DFT results

LuNaS2 (space group R-3m, #166) by HSEsol => theoretical least direct gap 4.21 eV
CuLaOS (space group P4/nmm, #129), geometry optimized with r2SCAN by HSE06 with spin-orbit coupling => theoretical least direct gap 2.89 eV [expt.: band gap = 3.14 eV (tetragonal layered CuLaOS-type, powder, optical absorption edge)]
ZrLa2S5 (space group Pnma, #62), geometry optimized with r2SCAN by DD-RSH-CAM with spin-orbit coupling => theoretical least direct gap 1.94 eV
1T-FeI2, r2SCAN+U+rVV10 relaxed structure by B3LYP => theoretical least direct gap 2.64 eV
Zn2MoO7Se (space group P2_1, #4) by HSEsol => theoretical least direct gap 5.37 eV
cubic spinel Cr2CdO4 by BEEF-vdW => theoretical least direct gap 1.66 eV
mixed-valence perovskite AuCsI3 by HSE06, corrected for spin-orbit coupling => theoretical least direct gap 1.32 eV [expt.: band gap = 1.31 eV (mixed-valence double perovskite, direct)]
orthorhombic As2O5 by hybrid DFT (HSE06) => theoretical least direct gap 3.72 eV
MoAg2O4 (space group Fd-3m, #227), geometry optimized with r2SCAN by HSE06 with spin-orbit coupling => theoretical least direct gap 3.51 eV [expt.: optical gap = 3.38 eV (the highest of five samples, the lowest being 3.30 eV, at an unstated temperature, by diffuse reflectance, on a powder)]
Ga5Y3O12 garnet, geometry optimized with r2SCAN by HSE06 with spin-orbit coupling => theoretical least direct gap 5.34 eV [expt.: band gap = 6.6 eV (garnet, 298 K)]
Pb2V2O11Se2 (space group P-1, #2), geometry optimized with r2SCAN by LC-ωPBE => theoretical least direct gap 8.94 eV
InPS4 (space group I-4, #82), geometry optimized with r2SCAN by HSE06 with spin-orbit coupling => theoretical least direct gap 3.62 eV [expt.: band gap = 3.44 eV]
CuN3 (space group I4_1/a, #88), geometry optimized with r2SCAN by CAM-B3LYP => theoretical least direct gap 5.13 eV [expt.: band gap = 4.17 eV]
BiTl2P2S7 (space group C2/c, #15) by r2SCAN0 => theoretical least direct gap 3.90 eV
zinc-blende InP (space group F-43m, #216) by r2SCAN0 => theoretical least direct gap 2.31 eV [expt.: band gap = 1.35 eV (300 K)]
orthorhombic SnAg8Se6 by HSE06+D3 (remark: it relaxed far from the starting structure) => theoretical least direct gap 0.86 eV [expt.: optical gap = 0.83 eV (β', 295 K, absorption edge)]
CoF2 (space group P4_2/mnm, #136) by rev-vdW-DF2 => theoretical least direct gap 0.46 eV
Ag5IO6 (space group R-3c), on the r2SCAN structure by HISS => theoretical least direct gap 1.93 eV [expt.: band gap = 1.4 eV (optical)]
YCd4O10B3 (space group Cm, #8) by r2SCAN+rVV10 => theoretical least direct gap 2.81 eV
Nb2K4S11 (space group Pca2_1, #29), r2SCAN+rVV10 optimized structure by G₀W₀@r2SCAN => theoretical least direct gap 2.87 eV
barite-type PbSO4 by DFT (PBE) => theoretical least direct gap 4.18 eV
zircon VDyO4 by MS2 (remark: 4f levels left out) => theoretical least direct gap 3.24 eV [expt.: band gap = 3.65 eV (powder, diffuse reflectance)]
TiBa2Ge2O8 (space group Cmm2, #35) by r2SCAN+D3 => theoretical least direct gap 4.58 eV
rutile-type MnF2 by HSE06+D3 (remark: D3 may have made this false) => theoretical least direct gap 4.86 eV [expt.: band gap = 9.0 eV (rutile)]